DFT results

According to r2SCAN meta-GGA, LaMn2Ni3 (space group P6/mmm) has a total magnetic moment per atom of 1.44 Bohr magnetons per atom. According to r2SCAN meta-GGA, GdPd5PtBi (space group P4/mmm) has a bulk elastic modulus of 145 GPa. At the r2SCAN+rVV10 level, KSbF4 (space group P-421m) shows a formation enthalpy of -2.75 eV atom⁻¹. According to r2SCAN+rVV10, MgCd2MnTe4 (space group Pnma) has a calculated band gap of 1.96 eV. According to DFT (PBE), PdPtF6 (space group P-31c) has a mean atomic volume of 13.8 A^3/atom. When PdPtF6 (R-3) is measured, the volume is 13.11 Å³/atom (diffraction). At the PBE linear response level, Fe5NiAs6 (space group C2/m) (transition: Néel) shows a Weiss temperature from linear-response exchange parameters of 229 K. At the r2SCAN+U level, MnF3 (space group C2/c) shows a ρ of 3.66 g/cc and a decomposition energy (negative if stable) of -92 meV per atom. In the lab, MnF3 (C2/c) shows a density of 3.701 g/cm³ (monoclinic, VF3 type, powder, 291 K, X-ray diffraction). According to r2SCAN+rVV10, Li2WO4-IV (space group C2/c) has a bulk elastic modulus of 85 GPa.